Simulation summary

r2SCAN+rVV10 predicts that Mo5P3 in Amm2 has a theoretical bandgap energy of 0.0 eV. HSE06 predicts that Cs2Sr(TeO4)(TeO3) in P3m1 has a theoretical bandgap energy of 4.3 eV. r2SCAN+rVV10 predicts that RhZrSbSe5 in Pnma has a theoretical bandgap energy of 1.0 eV. HSE06 gives RbTlI2Br2 in Pnna a theoretical bandgap energy of 2.5 eV. r²SCAN gives BaZrSnO5 in R-3m a theoretical bandgap energy of 3.0 eV. r2SCAN+rVV10 gives KTlGe2Te3 in P213 a theoretical bandgap energy of 1.4 eV. GW (G0W0@r2SCAN) gives LiNO3 in P4332 a theoretical bandgap energy of 9.3 eV. HSE06 gives AgSbTeS in Pnma a theoretical bandgap energy of 1.6 eV. HSE06 predicts that Na2Mn2S3 in C2/c has a theoretical bandgap energy of 3.5 eV. HSE06 predicts that CoMn2Br6 in Pnnm has a theoretical bandgap energy of 3.2 eV. HSE06 predicts that CdZn2Te3 in Cmc2_1 has a theoretical bandgap energy of 1.9 eV. r2SCAN+U gives Cd4NiO5 in C2/m a theoretical bandgap energy of 0.4 eV. In the lab, Cd0.8Ni0.2O (alloy, Fm-3m) shows an optical gap of 2.6 eV (film, optical transmittance). HSE06 with spin-orbit coupling gives TlAuSe in Cmcm a theoretical bandgap energy of 0.8 eV. HSE06 gives RbTlGe2Te3 in P213 a theoretical bandgap energy of 1.7 eV. r²SCAN predicts that Li7O2 in P-3m1 has a theoretical bandgap energy of 0.0 eV. HSE06 predicts that HgSc2S4 in Fd-3m has a theoretical bandgap energy of 1.1 eV.